Formula & Space group & System & Theory & Remark & Magnetization M [μ_B/atom] & experiment \\
\hline
MnFeRhGe & F-43m & - & HISS & doubtful: the run may have ended in a false, metastable or unconverged electronic or spin state & 1.7 & - \\
RuFeCoGa & P-42m & - & v2-sregTM & - & 1.1 & - \\
D019 Fe3Ge & #194 & - & DFT-r2SCAN & - & 1.9 & saturation moment per atom 1.637 μB (hexagonal DO19, 5 K, VSM magnetometry) \\
Ag-Co compound Ag7Co3 & #12 & - & DFT-PBEsol & - & 0.5 & - \\
LiY2RuO6 & C2/m & at 10 GPa & DFT-PBEsol & - & 0.3 & - \\
Sc-Mn-Pd compound Sc5MnPd4 & #123 & spins alternating (110) planes & DFT-PBEsol & - & 0.0 & - \\
niobium chromium carbide (NbCr3C4) & #221 & - & DFT-PBEsol & - & 0.5 & - \\
CoF2 & Pa-3 & spins up-up-down-down & r2SCAN-L & - & 0.0 & - \\